ordered ZrSi₀.₅Ge₀.₅ (space group Pmmm, #47) was studied in LAK, where its energy of formation equals -0.5 eV/atom.
K₂Na₂OI₂ (space group I4/mmm, #139) (+3.6% equibiaxial strain in (001)) was studied in GGA-PBEsol, where its mean in-plane stress, positive in tension equals 0.908 GPa.
Within PET-OMAD-S (machine-learned potential), Cs₂TiCl₃Br₃ (space group R3m, #160) (at 1.5 gigapascals) is found to have a volume of 29 Å³/atom.
As measured, ZrFe2 (Fd-3m) has an ordered moment of 2.11 μB (for Fe, leaving out a diffuse negative magnetisation, at 4.2 K, by polarised neutron diffraction, on a single crystal). Within GGA-PBE, C14 ZrFe₂ (at 4.5 gigapascals) is found to have a density of states within about 0.4 eV of the Fermi level of 0.970 states/eV per atom, a spin polarisation near the Fermi level of -9.94 % and a largest spin moment on one atom of 1.790 μB.
ordered Hf₀.₅Ti₀.₅N (space group P6̄m2, #187) (applied [112̄0]–[11̄00] shear of +2.25%) was studied in rSCAN, where its density of states within about 0.2 eV of the Fermi level equals 0.275 states/eV per atom, its energy relative to the unstrained cell equals 3.164 meV/atom and its shear stress equals 4.329 GPa.
Within DFT-LDA, Ga₄Te₂SeS (space group P3m1, #156) (P3m1-ordered, unlike-pair fraction 12%) is found to have a volume of 25 Å³/atom.
Within r²SCAN, a sheet of hafnium triselenide (HfSe₃) is found to have an electron affinity of 4.7 eV.
Within r²SCAN, InCu₇O₄ (space group C2/m, #12) (-2% equibiaxial strain in (001)) is found to have a volume of 14 Å³/atom.
Within GGA-PBEsol, yttrium orthoaluminate (YAlO₃) (space group R3̄c, #167) (at 4 gigapascals) is found to have an enthalpy relative to the R32 structure of -252.3 meV/atom.
In experiments on unstrained AlN (wurtzite, P63mc), the band gap is 6.2 eV (300 K, direct). wurtzite aluminum nitride (space group P6₃mc, #186) (+0.75% equibiaxial strain in (0001)) was studied in HSE06@PBE, where its computed band gap equals 5.4 eV.
MnFePdNi₅ (space group Amm2, #38) was studied in PET-OMat-S (machine-learned potential), where its shear modulus (Hill average) equals 84.86 GPa and its Young's modulus (Hill average) equals 218.6 GPa.
Within DFT-LDA, BiGa₂N₃ (space group P3m1, #156) is found to have a volume of 14 Å³/atom.
Within GGA-PBE, Cs₂InYBrCl₅ (space group I4mm, #107) is found to have an energy of formation of -1.9 eV/atom.
Within GGA-PBE, Tl2SnSe3 (space group P-1) (remark: doubtful: it includes the strain energy of another functional's geometry) is found to have an energy of formation of -0.4 eV/atom.
In experiments on ZrSiO4 (I41/amd), the volume is 10.88 Å³/atom (diffraction). Within SevenNet-0 (machine-learned potential), zirconium silicate (ZrSiO₄) (space group P4̄2₁m, #113) is found to have a volume of 11 Å³/atom.
IrAl₃ (space group R3̄m, #166) was studied in r²SCAN, where its volume equals 15 Å³/atom.